[PBEsol0] O6 Pb2 Sn1 Ti1 (space group No. 123): calculated band gap = 3.7 eV
[DFT-PBE] B1 Fe1 Pt1 (space group No. 8): density of states within about 0.4 eV of the Fermi level = 0.677 states/eV per atom, spin polarisation near the Fermi level = -39.00 %, largest spin moment on one atom = 2.430 μB
[rigid-ion Morse (force field)] Ca3 O4 Zn1 (space group No. 25): volume = 15 Å³ per atom
[PBE+D3] Mg1 N2 Si1 (space group No. 160): calculated band gap = 1.6 eV [experiment: Mg1 N2 Si1 (wurtzite-type superstructure, orthorhombic, Pna21): band gap = 5.6 eV (powder, X-ray absorption and emission spectroscopy)]
[DFT (r2SCAN)] Fe1 S1 (space group No. 194): density of states within about 0.2 eV of the Fermi level = 0.762 states/eV per atom, mean Fermi velocity = 3.053 10⁵ m/s
[DFT-PBE] Mg4Zn3O7 (space group R3m), at 8 GPa: change in volume = -4.491 %
[r2SCAN+D4] Ag3 I1 S1 (space group No. 146): bulk modulus = 51 GPa
[GFN1-xTB (tight binding)] Hf1 O8 Ti3 (space group No. 3), +2.25% (001) biaxial strain: volume = 10 Å³ per atom
[DFT-PBE] D022 MoAl3: density of states within about 0.2 eV of the Fermi level = 0.761 states/eV per atom, mean Fermi velocity = 3.121 10⁵ m/s
[PET-OMat-S (machine-learned potential)] N2 Ta1 W1 (space group No. 25), +3% (010) biaxial strain (remark: without LO-TO splitting): highest zone-center phonon frequency = 539 cm⁻¹
[GFN1-xTB (tight binding)] Mo1 Nb1 S1 Se3 (space group No. 156): volume = 18 Å³ per atom
[MACE-MPA-0 (machine-learned potential)] C4 Hf1 Nb2 Ta1 (space group No. 12): bulk modulus = 329 GPa